DFT results

HgZn2Se3 (Imm2) (temperature: 300, bands: hse06, carriers: holes, doping: 19) was studied in derived from HSE06 and from r2SCAN's bands fitted to HSE06's (with spin-orbit coupling), where its calculated band gap with spin-orbit coupling equals 1.22 eV. Within r2SCANh, tetragonal ordered Ba$_{0.25}$Sr$_{0.75}$TiO$_{3}$ (I4mm, no. 107) is found to have a calculated band gap with spin-orbit coupling of 3.11 eV, a density of 5.38 g/cm³ and an energy above competing phases of 5 meV/atom. When Ba0.25Sr0.75TiO3 (alloy, Pm-3m) is measured, the band gap is 3.4 eV (film, UV-vis spectrophotometry). tetragonal ZnBeTe$_{2}$ (P$\bar{4}$m2, no. 115) (temperature: 900, carriers: electrons, doping: 19) was studied in r2SCAN's bands with HSE06's correction to the gap (with spin-orbit coupling), where its calculated band gap with spin-orbit coupling equals 2.25 eV. Within derived from HSE06 and from r2SCAN's bands fitted to HSE06's (with spin-orbit coupling), orthorhombic Sc$_{2}$SeS$_{2}$ (Immm, no. 71) is found to have a calculated band gap with spin-orbit coupling of 2.08 eV.